Simulation summary

We ran PBE+U on AuCu4GdZn (Pnma) and found that its magnetic moment per atom is 0.00 μ_B/atom.

When ruthenium metal (under 7.5 GPa) is calculated with PBEsol, the density of states N(E) averaged over approximately E_F ± 0.2 eV is 0.768 states/eV per atom, the mean carrier speed at the Fermi energy is 6.763 10⁵ m/s and the melting temperature T_m is 2987 K. In experiments on Ru (cph, P63/mmc) at ambient pressure, the melting point is 2310 °C.

When GaAs (R-3m) (on the lattice of GaP) is calculated with PBE, the elastic tensor component C33 is 189.3 GPa, the elastic tensor component C44 is 31.44 GPa, the Poisson's ratio (Voigt–Reuss–Hill average) is 0.337, the speed of sound (longitudinal, polycrystalline) is 5.175 km s⁻¹, the shear sound speed (polycrystalline) is 2.567 km s⁻¹ and the θ_D from the mean sound velocity is 308.8 K. When unstrained GaAs (F-43m) is measured, the Poisson's ratio is 0.24, the longitudinal speed of sound is 5.15 km/s (acoustic velocity for backward Brillouin scattering) and the transverse speed of sound is 3.35 km/s (300 K). When unstrained GaAs (zincblende, F-43m) is measured, the Debye temperature is 346 K (from elastic constants).

When AlFe2Mn (I4/mmm) is calculated with PBEsol, the unit cell dimension a is 3.960 angstrom, the cell length c is 5.587 angstrom, the crystal density is 7.340 g/cc, the average nearest-neighbor distance ⟨d_NN⟩ is 2.423 angstrom, the minimum first-shell distance around Al is 2.423 angstrom and the longest Al–neighbour distance in the first coordination sphere is 2.423 angstrom.

We ran LDA on ordered Al0.5In0.5Sb (P-4m2) (-0.75% uniaxial strain parallel to [001]) (remark: without LO-TO splitting) and found that its highest phonon wavenumber at q = 0 (without LO–TO splitting) is 312 1/cm.

When CrF2 (P21/c) (+2.25% uniaxial strain along [100], other dimensions held) is calculated with r2SCAN, the average nearest-neighbor distance ⟨d_NN⟩ is 1.984 angstrom, the minimum first-shell distance around F is 1.984 angstrom and the longest F–neighbour distance in the first coordination sphere is 2.000 angstrom.

When ZrSi2O6 (C2) (+2% uniaxial strain along [100], other dimensions held) is calculated with RPBE (remark: doubtful), the effective mass of electrons is 1.28 m_e.

When AlC2Ta3 MAX phase (+2% uniaxial strain parallel to [1-100]) is calculated with PBE, the unit cell dimension a is 3.145 angstrom, the cell length c is 19.16 angstrom, the crystal density is 12.15 g/cc, the average nearest-neighbor distance ⟨d_NN⟩ is 2.311 angstrom, the minimum first-shell distance around C is 2.194 angstrom and the longest C–neighbour distance in the first coordination sphere is 2.242 angstrom. When unstrained AlC2Ta3 (P63/mmc) is measured, a = 3.09, c = 19.16 Å and the density is 12.2 g/cm³ (theoretical density from lattice parameters).

When fcc cobalt is calculated with PBEsol, the mean atomic volume is 10.4 A^3/atom. Experiment gives it a volume of 11.17 Å³/atom (diffraction).

When thiospinel CuS4V2 is calculated with r2SCAN, the magnetic moment per atom is 0.43 μ_B/atom.

We ran PBEsol on CdMn2Te3 (P3m1) (-2% uniaxial strain along [0001]) and found that its magnetic moment per atom is 0.00 μ_B/atom.

When ordered In0.75Ga0.25Se (P3m1) (biaxially strained by -0.5% in the (0001) plane) is calculated with HSE06@PBE, the theoretical E_g is 1.02 eV.

When AgCuO6Ta2 (R32) (+1% uniaxial strain parallel to [0001]) is calculated with PBEsol, the mean atomic volume is 11.5 A^3/atom.

When ordered Ba0.5Sr0.5FCl (Imma) (-1% uniaxial strain parallel to [010]) is calculated with PBE+D3(BJ), the theoretical minimum direct band gap is 5.631 eV.

When In6Se7 (P21/m) (at 2 GPa) is calculated with PBEsol, the unit cell dimension a is 9.270 angstrom, the b-axis length is 4.013 angstrom, the cell length c is 17.14 angstrom, the crystal density is 6.583 g/cc, the average nearest-neighbor distance ⟨d_NN⟩ is 2.701 angstrom and the minimum first-shell distance around Se is 2.641 angstrom. When In6Se7 (P21/m) is measured, a = 9.433, b = 4.068 Å (300 K, powder X-ray diffraction, on the paper's own axes).

When CuGaSn (I4mm) is calculated with PBE, the density of states N(E) averaged over approximately E_F ± 0.2 eV is 0.394 states/eV per atom and the mean carrier speed at the Fermi energy is 11.37 10⁵ m/s.